Computed values

Task: estimate the r2SCAN result for the (001) surface of Tl2Cr3Te6 in C2/m.
Answer: surface energy 0.17 J/m²

Q: What does r2SCAN with the gap of HSE06, with independent particles give for KSi6O2N7 in Cm?
A: The film's extinction coefficient k at 193 nm is 0.06 and the film's refractive index n at 193 nm is 2.24.

Task: estimate the r2SCAN result for the (001) face of ThTc2Si2 in I4/mmm.
Answer: work function 2.78 eV

Q: What does AMSET without the carriers' screening of phonons (r2SCAN's bands fitted to HSE06's, with spin-orbit coupling) give for Nb2SiTe4 in P-1?
A: The share of polar phonons in the pure crystal's scattering of holes at 600 K is 83 %, the ratio of the best axis's peak power factor with holes at 600 K by AMSET to the worst axis's at that doping is 1.4, the peak power factor with holes at 600 K by AMSET along the best axis is 41.0 μW/(cm K²), the conductivity with 10¹⁹ holes per cm³ at 600 K by AMSET is 117 S/cm and the mobility with 10¹⁹ holes per cm³ at 600 K by AMSET is 65 cm²/(V s).

Q: What does r2SCAN give for InCrCl6 in C2 (remark: without LO-TO splitting)?
A: The highest zone-center phonon is 343 cm⁻¹.

Task: estimate the r2SCAN, at 300 K with vibrations result for ordered Mg2Ge0.5Si0.5 in R-3m.
Answer: volume at 300 K with vibrations by r2SCAN 21.69 Å³ per atom

Q: What does r2SCAN give for Zr5CSb3 in P63/mcm?
A: The volume is 20.0 Å³ per atom.

Task: estimate the r2SCAN+rVV10 result for chalcopyrite MgGeSb2.
Answer: calculated band gap 0.75 eV

Task: estimate the r2SCAN result for La2YO3 in P-3m1.
Answer: ratio of the second-greatest to the greatest of the three principal plasma energies 0.93, share of sunlight that a flat surface absorbs 28 %, transmittance of daylight through a film 10 nm thick 64 %, plasmonic quality −ε1/ε2 at 633 nm 1.77, reflectance at 633 nm 75 % and contrast of the reflectance between polarisations at 633 nm 1 points

Q: What does r2SCAN's bands fitted to HSE06's (with spin-orbit coupling) give for Cs2Cu2TiSe4 in P42/mcm?
A: The band gap of the bands used, in HSE06 with spin-orbit coupling, negative for an overlap is 2.23 eV.

Q: What does r2SCAN give for Ba3Ca2Si2N6 in C2/c?
A: The density is 4.69 g/cm³, the energy above competing phases is -36 meV/atom and the cohesive energy is 4.95 eV/atom.

Q: What does r2SCAN give for the (151) face of FeCo5 in Cmmm?
A: The work function is 4.67 eV.

Task: estimate the r2SCAN result for the (10-11) face of LaSeF in P63/mmc.
Answer: surface energy 0.69 J/m²

Q: What does r2SCAN give for Ni3RhSi4 in Pm?
A: The bulk modulus is 189 GPa.

Task: estimate the PBEsol result for the (10-1) surface of TiW3P4 in Pm.
Answer: surface energy 1.80 J/m²

Task: estimate the r2SCAN result for Zr2NbC3 in P-3m1.
Answer: resistivity at 300 K of a square wire 8 nm wide in r2SCAN 50.3 μΩ cm

Task: estimate the r2SCAN+rVV10 result for Au4HgIn3 in Pmm2.
Answer: calculated band gap 0.00 eV

Task: estimate the r2SCAN result for NbV2C in C2/m.
Answer: density 6.74 g/cm³, energy above competing phases 56 meV/atom, cohesive energy 6.24 eV/atom and states at Fermi level 0.62 per eV per atom

Task: estimate the r2SCAN result for Co9Ge4H2 in Fmm2.
Answer: bulk modulus 153 GPa

Task: estimate the r2SCAN result for BaSm2PtO5 in P4/mbm.
Answer: formation energy -2.92 eV per atom

Task: estimate the r2SCAN+rVV10 result for Ca3N2 in Ia-3.
Answer: calculated band gap 1.50 eV
Measurements on it find a band gap of 1.55 eV (α, anti-bixbyite).

Q: What does PBEsol give for La4ThSb5 in I4/m?
A: The magnetic moment is 0.00 μB per atom.

Task: estimate the r2SCAN+rVV10 result for the (111) face of La3ZrO in Pm-3m.
Answer: surface energy 1.23 J/m²

Task: estimate the HSE06 result for MgCd2O3 in Cmc21 (temperature: 300).
Answer: lattice thermal conductivity along c at 300 K by the Boltzmann equation in HSE06 13.22 W/(m K)

Q: What does r2SCAN give for Ba3La4O9 in R3?
A: The density is 5.83 g/cm³, the energy above competing phases is 55 meV/atom and the cohesive energy is 6.26 eV/atom.

Task: estimate the r2SCAN result for Ni2AlP in P21/c.
Answer: bulk modulus 163 GPa

Q: What does HSE06 give for calcite-type GaBO3 in R-3c?
A: The calculated least direct gap is 6.26 eV.

Q: What does r2SCAN, harmonic give for CsCl-type PdIn?
A: The lowest optical phonon at Γ (negative if imaginary) by r2SCAN is 139 cm⁻¹, the highest phonon at Γ without the LO shift by r2SCAN is 139 cm⁻¹, the lowest phonon among the waves that double the cell (negative if imaginary) by r2SCAN is 51 cm⁻¹, the most imaginary phonon (negative, or 0 if there is none) by r2SCAN is 0 cm⁻¹, the top of the phonon spectrum by r2SCAN is 169 cm⁻¹ and the mean phonon frequency by r2SCAN is 103 cm⁻¹.

Q: What does r2SCAN give for SrRh12B6 in R-3m?
A: The density is 9.57 g/cm³, the energy above competing phases is 14 meV/atom, the cohesive energy is 5.85 eV/atom and the states at Fermi level is 0.77 per eV per atom.

Q: What does r2SCAN+U give for Sr6Y3Cu8FeO22 in Pmm2?
A: The magnetic moment is 0.00 μB per atom.

Q: What does HSE06 give for MgZn2Se3 in Imm2?
A: The calculated least direct gap is 2.82 eV.

Task: estimate the HSE06 result for GaTaO4 in Pnc2.
Answer: calculated band gap 5.13 eV
Measurements on GaTaO4 (P2/c) find a band gap of 4.61 eV (powder, diffuse reflectance).